First-principles data

Cu2ZnIn2S5 (Cm) by derived from AMSET without the carriers' screening of phonons (r2SCAN's bands fitted to HSE06's, with spin-orbit coupling), and from the phonons' Boltzmann equation (r2SCAN) -> peak figure of merit with holes at 600 K for the lattice scaled from 300 K 0.11
Ca3In2Si3O12 (Ia-3d) by r²SCAN -> volume 11.7 Å³ per atom [measured: volume = 11.74 Å³/atom (diffraction)]